DFT results

According to HSE06@PBE, BN [P-6m2] (+1% biaxial strain in the (0001) plane) has a calculated minimum vertical band gap of 5.750 eV. In the lab, BN (hexagonal (h-BN), P63/mmc) shows a smallest direct gap of 6.4 eV (film, 300 K, photocurrent spectroscopy).
At the GW (G₀W₀@PBE) level, Na3OCl [Pm-3m] shows a calculated minimum vertical band gap of 3.666 eV.
At the HSE03 level, Y2GeSiO7 [Cm] shows a calculated minimum vertical band gap of 5.852 eV.
At the mBJ level, InSc3O6 [R3] shows a calculated minimum vertical band gap of 5.660 eV.
At the PBE0@PBE level, MoSSe [P-6m2] (+1% strain along [0001], no Poisson relaxation) shows a calculated minimum vertical band gap of 2.179 eV.
At the HSE06 level, orthorhombic barium titanate shows a calculated minimum vertical band gap of 4.348 eV. In the lab, BaTiO3 (tetragonal, P4mm) shows a smallest direct gap of 3.13 eV (single crystal, 298 K, from k^2 extrapolation, optical absorption edge).
According to HSE06, Sn2GeSiO8 [Cmmm] ((001) biaxial strain, ε∥ = +4.5%, ε⊥ = 0) has a calculated minimum vertical band gap of 2.021 eV.
At the PBEsol level, K2PtC2 [P-3m1] ((11-20) biaxial strain, ε∥ = +4.5%, ε⊥ = 0) shows a calculated minimum vertical band gap of 1.130 eV.
According to PBE+D3, Ga3P2As [P3m1] (+1.6% biaxial strain in the (0001) plane, other dimensions held) has a calculated minimum vertical band gap of 1.117 eV.
At the PBE0@PBE level, AgSbBr4 [P2/m] (pressure: 1 GPa) shows a calculated minimum vertical band gap of 3.148 eV.
According to LAK, CdHfMoO6 [P312] has a calculated minimum vertical band gap of 2.759 eV.
At the PBEsol+U level, GeTiO4 [Cmmm] (in the unit cell of GeSiO4) shows a calculated minimum vertical band gap of 1.721 eV.